Crystal & Symmetry & System & Functional & Remark & Result & experiment \\
\hline
SrLaAg2Ga2 & P-3m1 & - & r²SCAN & - & heat of formation -0.44 eV per atom & - \\
LiAg$_{3}$ZrSe$_{4}$ & P$\bar{4}$3m & - & LDA+U & - & electron effective mass m* 0.23 m_0 & - \\
ErPtBi & F$\bar{4}$3m & - & PBEsol & - & cell volume per atom 24.6 Å3/atom & - \\
W$_{2}$Co$_{3}$Al & Cmmm & - & EAM (force field) & without LO-TO splitting & ω$_{max}$(Γ) 312 cm-1 & - \\
Hf5Mg & P4/mmm & - & MACE-MPA-0 (machine-learned potential) & - & G$_{VRH}$ 37.64 GPa; polycrystalline Young's modulus (Hill) 98.85 GPa; elastic stiffness constant C$_{11}$ 161.0 GPa; elastic stiffness constant C$_{12}$ 41.31 GPa; elastic stiffness constant C$_{13}$ 73.34 GPa; elastic stiffness constant C$_{33}$ 101.5 GPa & - \\
BSi$_{2}$P & I$\bar{4}$2d & - & LDA & - & harmonic mean of the directional hole effective masses 0.295 m_0 & - \\
YIrP2 & I-4m2 & - & PBEsol & - & heat of formation -1.06 eV per atom & - \\
AlB2-type ScB$_{2}$ & - & +3% uniaxial strain along [0001], other dimensions held & PBEsol & - & calculated bandgap 0.00 eV & unstrained ScB2 (P6/mmm): band gap 0 eV (a metal, no gap) \\
γ-CuBr & F-43m & - & PBEsol & - & cell volume per atom 21.8 Å3/atom & volume 23.09 Å³/atom (diffraction) \\
InAl$_{2}$GaN$_{2}$Sb$_{2}$ & Pm & - & MS0 & - & density of states within about 0.2 eV of the Fermi energy 0.155 states/eV per atom & - \\
GeSi$_{2}$ & P3m1 & +2.4% uniaxial strain along [0001] & PBEsol & - & calculated bandgap 0.35 eV & - \\
Ta$_{9}$SnPb$_{2}$ & C2/m & - & HSE06 & - & cell volume per atom 18.9 Å3/atom & - \\